{"compound": "Cd2ZnO3", "space_group": "Cc", "system": "at 10 GPa", "method": "PET-MAD-S 1.6+D3(BJ) (machine-learned potential)", "remark": "without LO-TO splitting", "highest Γ-point phonon frequency [cm⁻¹]": 522}
{"compound": "cubic TaVMoCu", "space_group": "F4̄3m", "method": "PBEsol", "aggregate compressional wave velocity VP [km s⁻¹]": 4.845, "S-wave velocity of the polycrystalline material [km s⁻¹]": 1.875, "θD from elastic constants [K]": 259.4}
{"compound": "rhombohedral Mo₂O₃", "space_group": "R3̄c", "method": "PET-MAD-S 1.6 (machine-learned potential)", "lowest zone-center optical phonon frequency (negative if imaginary) [cm⁻¹]": 195.2}
{"compound": "trigonal GeSi₄C₄Sn", "space_group": "P3m1", "method": "r²SCAN-L", "density of states within about 0.2 eV of the Fermi energy [states/eV per atom]": 0.113}
{"compound": "ZrTeSe4", "space_group": "C2/m", "method": "r²SCAN+D3(BJ)", "mean atomic volume [A^3/atom]": 27}
{"compound": "monoclinic Ga₃AlN₃As", "space_group": "Cm", "method": "r²SCAN+D3(BJ)-ATM", "mean atomic volume [A^3/atom]": 13}
{"compound": "orthorhombic Ti₄Pt₄Ge₃Si", "space_group": "Amm2", "method": "PBEsol", "remark": "doubtful", "effective mass of electrons [m_e]": 0.56}
{"compound": "K2SrCd2S4", "space_group": "C2/m", "method": "PBEsol", "direction-averaged optical dielectric constant": 4.598, "mean long-wavelength refractive index": 2.144}
{"compound": "tetragonal Rb₂HgGeSe₄", "space_group": "I4̄2m", "system": "-1% (100) biaxial strain", "method": "PBEsol", "remark": "without LO-TO splitting", "highest Γ-point phonon frequency [cm⁻¹]": 265}
{"compound": "ilmenite MgTiO₃", "system": "uniaxially strained by -1.2% along [11̄00]", "method": "r2SCAN", "mean atomic volume [A^3/atom]": 10, "measured": "unstrained MgTiO3 (R-3): volume = 10.26 Å³/atom (diffraction)"}
{"compound": "rhombohedral LuInB₂O₆", "space_group": "R3̄", "method": "r2SCAN", "ρ [g/cm³]": 6.217, "mean nearest-neighbour (NN) spacing [Å]": 1.542, "lattice constant a [Å]": 4.876, "c-axis length [Å]": 15.86, "⟨d⟩ from the In site to its 6 NNs [Å]": 2.174}
{"compound": "trigonal Ti₆As", "space_group": "P3̄1m", "method": "PBEsol", "incompressibility [GPa]": 100}
{"compound": "wurtzite GaAs", "method": "PBEsol", "remark": "without LO-TO splitting", "highest Γ-point phonon frequency [cm⁻¹]": 264, "measured": "GaAs (P63mc): highest zone-centre phonon = 267 cm⁻¹ (nanostructure, Raman scattering at room temperature)"}
{"compound": "FrLi3S2", "space_group": "P-3m1", "system": "+2% biaxial strain in the (10-10) plane, other dimensions held", "method": "HSE06", "computed minimum vertical band gap [eV]": 3.640}
{"compound": "Ge3Si2C", "space_group": "P3m1", "system": "+1% biaxial strain in the (10-10) plane, other dimensions held", "method": "r2SCAN", "mean nearest-neighbour (NN) spacing [Å]": 2.171, "shortest Si–neighbor distance in the first coordination shell [Å]": 1.898, "maximum distance from Si to its first-shell neighbors [Å]": 2.426}
{"compound": "monoclinic HfZrSe₂Te₂", "space_group": "P2/m", "method": "LDA", "ΔEf [eV/atom]": -1.1}
{"compound": "Cd2Al2Se5", "space_group": "P-3m1", "method": "SevenNet-l3i5+D3(BJ) (machine-learned potential)", "elastic modulus C44 [GPa]": 14.35, "Hill-averaged Poisson ratio": 0.311}
{"compound": "rhombohedral RbRhSe₂", "space_group": "R3̄m", "method": "PBEsol", "remark": "doubtful", "direction-averaged optical dielectric constant": 12.82, "orientation-averaged phonon thermal conductivity at 300 K [W m⁻¹ K⁻¹]": 4.632, "κL perpendicular to c at 300 K [W m⁻¹ K⁻¹]": 5.810, "κL along the c axis at 300 K [W m⁻¹ K⁻¹]": 2.277, "orientation-averaged phonon thermal conductivity at 300 K for isotopically pure material [W m⁻¹ K⁻¹]": 4.690, "mean long-wavelength refractive index": 3.580}
{"compound": "orthorhombic Ti₃GaAl₂", "space_group": "Cmmm", "method": "PBEsol", "density of states within about 0.2 eV of the Fermi energy [states/eV per atom]": 0.836, "modulus of rigidity (Hill average) [GPa]": 73.48, "polycrystalline Young's modulus (Hill) [GPa]": 184.0, "direction-averaged ωp [eV]": 4.739, "bulk resistivity × MFP, directional mean [10⁻¹⁶ Ω m²]": 9.274, "Hill-averaged Poisson ratio": 0.252}
{"compound": "tetragonal MnNi", "space_group": "P4/mmm", "system": "cell parameters taken from MnCu", "method": "HSE06", "remark": "doubtful: the cells may be in different spin or electronic states, so their differences needn't come from the stated change", "density of states within about 0.4 eV of the Fermi energy [states/eV per atom]": 0.384, "spin polarization near EF [%]": -20.20, "Γ-point frequency of the computational cell's topmost phonon branch [cm⁻¹]": 228.4, "largest local spin magnetic moment μ_spin [μB]": 4.478}
{"compound": "CdAl2S4", "space_group": "P-42m", "method": "r2SCAN", "remark": "without LO-TO splitting", "highest Γ-point phonon frequency [cm⁻¹]": 478, "measured": "CdAl2S4 (I-4): highest zone-centre phonon = 446.9 cm⁻¹ (single crystal, Raman scattering at room temperature)"}
{"compound": "orthorhombic HZnOF", "space_group": "Pnma", "system": "[100]–[010] shear strain: +1.5%", "method": "r2SCAN", "remark": "without LO-TO splitting", "highest Γ-point phonon frequency [cm⁻¹]": 3689}
{"compound": "tetragonal SrAg₂Al₂", "space_group": "I4/mmm", "method": "r2SCAN", "c-axis resistivity scaling figure of merit (ρ0λ) [10⁻¹⁶ Ω m²]": 12.06}
{"compound": "trigonal Ba₂Al₂Se₅", "space_group": "P3̄m1", "method": "SevenNet-l3i5+D3(BJ) (machine-learned potential)", "incompressibility [GPa]": 44}